We ran r2SCAN+rVV10 on Tl2SbBi (I-42d) and found that its volume is 38 Å³ per atom. When monoclinic Pb₅HgSe₆ (C2/m, No. 12) is calculated with hybrid DFT (HSE06), the volume is 28 Å³ per atom. We ran DFT-PBEsol on scheelite strontium tungsten oxide (I4₁/a, No. 88) and found that its volume is 14 Å³ per atom. When LuSc2InN4 (I4/mmm) is calculated with DFT-PBEsol, the volume is 12 Å³ per atom. When tetragonal Ga₂GeTe (I-42d, No. 122) is calculated with r2SCAN-L, the volume is 27 Å³ per atom. We ran DFT-PBEsol on BaSrMgAs2 (Cmc21) and found that its volume is 30 Å³ per atom. When tetragonal CuGa₂AsS₂ (I-4m2, No. 119) is calculated with PET-MAD-S 1.6+D3(BJ) (machine-learned potential), the volume is 20 Å³ per atom. When tetragonal Al₃As₂Sb (I-4m2, No. 119) (-4.5% biaxial strain in the (001) plane) is calculated with PET-OMat-S (machine-learned potential), the volume is 24 Å³ per atom. We ran DFT-PBEsol on Zr2CuAs4 (P-4m2) and found that its volume is 18 Å³ per atom. We ran PET-MAD-S 1.6 (machine-learned potential) on tetragonal Cd₂SnGeAs₄ (I-4, No. 82) and found that its volume is 27 Å³ per atom. We ran DFT-PBEsol on cubic Rb₂KGaF₆ and found that its volume is 17 Å³ per atom. We ran WC on CaLaZn (I4mm) and found that its volume is 28 Å³ per atom. We ran hybrid DFT (HSE06) on HgZnCd2SSe3 (Cm) and found that its volume is 27 Å³ per atom. When tetragonal BaAg₂F₈ (I422, No. 97) is calculated with DFT (r2SCAN), the volume is 18 Å³ per atom. We ran vdW-DF3-opt1 on tetragonal Cs₂AlH₅ (P4/mmm, No. 123) and found that its volume is 19 Å³ per atom. We ran DFT-PBEsol on Cu3Sn (P63/mmc) (+1% biaxial strain in the (0001) plane) and found that its volume is 14 Å³ per atom. When unstrained Cu3Sn (Cmcm) is measured, the volume is 14.29 Å³/atom (293 K, diffraction). When trigonal Ti₃MoGe₂ (P-3m1, No. 164) is calculated with DFT-PBEsol, the volume is 15 Å³ per atom. When trigonal BaSrPd₂Ga₂ (P-3m1, No. 164) is calculated with MACE-MPA-0 (machine-learned potential), the volume is 26 Å³ per atom. We ran AM05 on tetragonal InAlP₂ (P-4m2, No. 115) (+2% biaxial strain in the (001) plane) and found that its volume is 23 Å³ per atom. We ran hybrid DFT (HSE06) on monoclinic FeRu₂Co₃Ga₆ (C2/m, No. 12) and found that its volume is 12 Å³ per atom. When trigonal ZnHgTe₂ (P3m1, No. 156) is calculated with DFT (r2SCAN), the volume is 32 Å³ per atom. We ran hybrid DFT (HSE06) on AcScTeO6 (P312) (-1% uniaxial strain along [0001]) and found that its volume is 15 Å³ per atom. When cubic InCdF₃ (Pm-3m, No. 221) is calculated with DFT-PBEsol, the volume is 17 Å³ per atom. We ran hybrid DFT (HSE06) on TlInCd2F4Cl2 (I4mm) (at 2 GPa) and found that its volume is 21 Å³ per atom.